- WMo7 in P2/m, +1.6% biaxial strain in the (100) plane: MACE-MPA-0 (machine-learned potential) energy relative to the unstrained cell 9.586 meV/atom, mean in-plane stress, positive in tension 5.951 GPa
- MnZn₄S₅ in P3m1, (112̄0)-plane biaxial strain: -2.4%: PBE volume 20 Å³ per atom
- SrTiO₃ in R3m: RPBE (remark: doubtful: it includes the strain energy of another functional's geometry) energy relative to the Pm-3m structure -3.91 meV/atom
- GeSb₂STe₃, two-dimensional crystal, uniaxial strain εyy = -1.5%, y in-plane and ⊥ shortest lattice vector: GLLB-SC (remark: doubtful: the k-points may have missed a band edge, or a crossing of bands) hole mass (harmonic mean over directions) 0.240 m_e
- PtS₂, two-dimensional crystal: HSEsol theoretical band gap 2.6 eV
- ordered Sn₀.₅Si₁.₅GeC in Cm, +1% biaxial strain in (001), no Poisson relaxation: r²SCAN mean distance to the nearest neighbour 2.069 Å, shortest distance from Si to its first shell of neighbours 1.907 Å, longest distance from Si to its first shell of neighbours 2.134 Å
- Li₂MnN₂ in P3̄m1, uniaxially strained by +1.5% along [11̄00]: r²SCAN lowest optical phonon at the zone centre (negative if imaginary) 312.1 cm⁻¹
- half-Heusler HfNiPb: PBEsol (remark: doubtful) bulk modulus 131 GPa
- Sr₄Cr₂O₇ in Cmce: PBE+U energy of formation -2.8 eV per atom
- GeS, sheet: HSE06 theoretical band gap 2.4 eV
- KAgH₂O₂ in Pm: PBE (remark: doubtful) hole mass (harmonic mean over directions) 2.778 m_e
- Cu₂AuIn₂ in P3m1, (101̄0)-plane biaxial strain: -2%: PET-OMAD-S (machine-learned potential) energy relative to the unstrained cell 6.330 meV/atom, mean in-plane stress, positive in tension -2.893 GPa
- B2 TiRu in Pm-3m: PBEsol density of states within about 0.2 eV of the Fermi level 0.269 states/eV per atom, mean Fermi velocity 6.599 10⁵ m/s, shear modulus (Hill average) 117.0 GPa, Young's modulus (Hill average) 301.0 GPa, elastic constant C11 448.7 GPa, elastic constant C12 128.1 GPa
- Sb₂Ge₂Se₂S₃ in P3m1: HSE06 theoretical band gap 0.5 eV
- TiS₂ in P3̄m1, uniaxially strained by -2.4% along [11̄00]: GFN1-xTB (tight binding) (remark: doubtful: it relaxed to a cell whose proportions differ from the given one's by over 8%) density of states within about 0.2 eV of the Fermi level 0.330 states/eV per atom, mean Fermi velocity 1.029 10⁵ m/s, energy relative to the unstrained cell 2.766 meV/atom, uniaxial stress, positive in tension -2.403 GPa
- HfC in P6₃/mmc, initial structure: NiAs type: r²SCAN longitudinal speed of sound in a polycrystal 5.923 km/s, transverse speed of sound in a polycrystal 3.490 km/s, elastic Debye temperature 486.5 K [expt.: HfC (Fm-3m): Debye temperature = 553 K (from elastic constants, per gram-atom of alloy)]
- α-Zr in P6₃/mmc, uniaxially strained by -0.5% along [0001]: PET-OMAD-S (machine-learned potential) lowest optical phonon at the zone centre (negative if imaginary) 67.56 cm⁻¹
- In4GaPAs4 in I4mm, +0.75% biaxial strain in the (001) plane: PBE density of states within about 0.2 eV of the Fermi level 0.582 states/eV per atom, energy relative to the unstrained cell 1.075 meV/atom, mean in-plane stress, positive in tension 1.031 GPa
- Ti3Pd3GeSi2 in P-62m: PBEsol density of states within about 0.2 eV of the Fermi level 0.529 states/eV per atom
- FePt in Pm3̄m: LDA (remark: not the ground state) density of states within about 0.2 eV of the Fermi level 1.484 states/eV per atom, mean Fermi velocity 2.982 10⁵ m/s, spin polarisation near the Fermi level -79.70 %, largest spin moment on one atom 2.788 μB [expt.: FePt (chemically ordered): ordered moment = 2.8 μB (for Fe, neutron diffraction)]
- HfO2 in C2/m: HSE06@PBE theoretical band gap 6.8 eV [expt.: HfO2 (amorphous): band gap = 5.7 eV (electron energy loss spectroscopy)]
- Ti₃Ag in Pm3̄m, (001)-plane biaxial strain: -2%: EAM (force field) energy relative to the unstrained cell 3.768 meV/atom, mean in-plane stress, positive in tension -1.919 GPa
- MoSSe, two-dimensional crystal: LDA ionization potential 5.8 eV
- Ag₂O in Fm3̄m: PET-OMAD-S (machine-learned potential) volume 15 Å³ per atom [expt.: Ag2O (Pn-3m): volume = 17.50 Å³/atom (diffraction)]
- MoVSTe₃ in P3m1: LDA density of states within about 0.2 eV of the Fermi level 0.584 states/eV per atom, spin polarisation near the Fermi level -35.11 %, largest spin moment on one atom 0.569 μB
- chalcopyrite AgGaS₂ in I4̄2d: HSE06@PBE theoretical band gap 2.2 eV [expt.: band gap = 2.75 eV (298 K)]
- TaZrTiS₆, two-dimensional crystal: PW91 density of states within about 0.2 eV of the Fermi level 0.455 states/eV per atom
- Hf3GeO8 in Amm2: PBEsol (remark: doubtful) hole mass (harmonic mean over directions) 1.567 m_e
- Nb4AsP3 in Pmm2, -1% biaxial strain in the (001) plane: PBEsol volume 16 Å³ per atom
- NaBaTiBiO6 in F-43m: PBE bulk modulus 134 GPa
- CaMnAsBr in Pmm2: LDA (remark: not the ground state) density of states within about 0.2 eV of the Fermi level 0.198 states/eV per atom, mean Fermi velocity 2.800 10⁵ m/s, spin polarisation near the Fermi level -21.70 %, largest spin moment on one atom 4.728 μB
- Na4Br3Cl in Pm-3m: HSE06 theoretical smallest direct gap 5.507 eV